Simulation summary

- ordered Mg<sub>0.5</sub>Cd<sub>0.5</sub>ScV (Cmmm), +1.6% biaxial strain in the (001) plane: GGA-PBEsol volume 18.9 Å³/atom
- MnNi (R-3m): PET-OMat-S (machine-learned potential) volume 10.7 Å³/atom; vs experiment: MnNi (P4/mmm): volume = 11.89 Å³/atom (diffraction)
- fluorite-type GeO<sub>2</sub>: TPSS density of states within about 0.2 eV of the Fermi level 0.017 states/eV per atom
- AlNbAs2Cl2 (P2/m), at 2 GPa: r²SCAN+D3(BJ) (remark: doubtful: the k-mesh, or the interpolation on it, may be too coarse) density of states within about 0.2 eV of the Fermi level 0.435 states/eV per atom
- CsAgO (I4/mmm), at 2 GPa: GGA-PBEsol volume 24.3 Å³/atom; vs experiment: CsAgO (I4/mmm) at ambient pressure: volume = 26.96 Å³/atom (diffraction)
- SnHg<sub>2</sub>Zn<sub>2</sub>S<sub>5</sub> (Imm2): GGA-PBEsol hole mass (harmonic mean over directions) 1.337 m_e
- CdZnS2 (P3m1): Stillinger-Weber (force field) volume 22.2 Å³/atom
- TaCSi (P3<sub>2</sub>12): GGA-PBE energy of formation 0.42 eV/atom
- Al<sub>2</sub>NP (P3m1), at 10 GPa: r²SCAN (remark: without LO-TO splitting) top optical phonon 798 cm-1
- NiGe<sub>2</sub> (P-3m1): MACE-MPA-0 (machine-learned potential) lowest optical phonon at the zone centre (negative if imaginary) 78.12 cm⁻¹
- ordered GeSe<sub>0.75</sub>S<sub>0.25</sub> (Pc): LDA volume 20.7 Å³/atom
- MnCoSb<sub>4</sub> (P2/m), +2% uniaxial strain along [100]: MACE-MPA-0 (machine-learned potential) energy relative to the unstrained cell 2.007 meV/atom, uniaxial stress, positive in tension 1.579 GPa
- ordered Y<sub>3</sub>In<sub>0.5</sub>Al<sub>0.5</sub>N<sub>4</sub> (C2/m): RPBE calculated band gap 0.72 eV
- SrPbHf<sub>2</sub>O<sub>6</sub> (Fm-3m): SCAN volume 13.7 Å³/atom
- Ti<sub>2</sub>CS (P6<sub>3</sub>/mmc): GGA-PBE lattice constant a 3.204 Å, lattice constant c 11.26 Å, density 4.637 g/cm³, mean distance to the nearest neighbour 2.248 Å, shortest distance from S to its first shell of neighbours 2.512 Å, longest distance from S to its first shell of neighbours 2.512 Å; vs experiment: a = 3.21, c = 11.22 Å (MAX phase), density = 4.62 g/cm³ (211 MAX phase)
- GePN<sub>3</sub> (Amm2), on the lattice of SnPN3: r²SCAN (remark: without LO-TO splitting) top optical phonon 903 cm-1
- TaNb<sub>5</sub>N<sub>6</sub> (P-6m2), -1.2% biaxial strain in the (0001) plane: MACE-MPA-0 (machine-learned potential) energy relative to the unstrained cell 6.072 meV/atom, mean in-plane stress, positive in tension -7.592 GPa
- B1 InN: GGA-PBE shear modulus (Hill average) 93.86 GPa, Young's modulus (Hill average) 234.4 GPa, elastic constant C11 247.8 GPa, elastic constant C12 109.4 GPa, elastic constant C44 115.1 GPa, Poisson's ratio (Hill average) 0.249
- Ti2VTa2C5 (R-3m), -1.5% biaxial strain in the (0001) plane: GGA-PBEsol volume 9.9 Å³/atom
- SnFeGe (Ima2), spins ferromagnetic: LDA volume 15.6 Å³/atom
- SrTiO<sub>2</sub>Se (Pmm2): HSEsol calculated band gap 2.17 eV
- Ta3Ni2Si (Fd-3m), at 5 GPa: MACE-MPA-0 (machine-learned potential) volume 14.2 Å³/atom
- La2O3 (Pbcn): LDA volume 16.6 Å³/atom; vs experiment: La2O3 (Ia-3): volume = 18.62 Å³/atom (diffraction)
- MgCdZnO<sub>3</sub> (P3m1), -0.5% biaxial strain in the (0001) plane: MACE-MPA-0 (machine-learned potential) lowest optical phonon at the zone centre (negative if imaginary) 29.93 cm⁻¹
- ordered InSb<sub>0.25</sub>As<sub>0.75</sub> (P3m1), +0.8% biaxial strain in the (0001) plane: GFN1-xTB (tight binding) energy relative to the unstrained cell 0.977 meV/atom, mean in-plane stress, positive in tension 0.652 GPa
- L12 PdCu3 (Pm-3m), started as P4/mmm (form 2): r²SCAN (remark: doubtful) mean Fermi velocity 6.783 10⁵ m/s
- Sr<sub>3</sub>AlNbO<sub>7</sub> (I4mm): SevenNet-l3i5 (machine-learned potential) bulk modulus 108 GPa
- tetragonal NbRu: revPBE density of states within about 0.2 eV of the Fermi level 1.236 states/eV per atom, mean Fermi velocity 4.387 10⁵ m/s
- PtZrTiS<sub>6</sub>, nanosheet: HSE06 ionization energy 6.75 eV
- cubic BaSnO<sub>3</sub> (Pm-3m): GGA-PBE (remark: doubtful) hole mass (harmonic mean over directions) 0.965 m_e
- L12 Fe<sub>3</sub>Ge: r²SCAN volume 12.3 Å³/atom; vs experiment: Fe3Ge (P63/mmc): volume = 12.21 Å³/atom (diffraction)
- Si<sub>4</sub>Ge<sub>3</sub>C (P-43m), -1.5% uniaxial strain along [111], other dimensions held: MS2 (remark: doubtful: it includes the strain energy of another functional's geometry) energy relative to the unstrained cell -2.041 meV/atom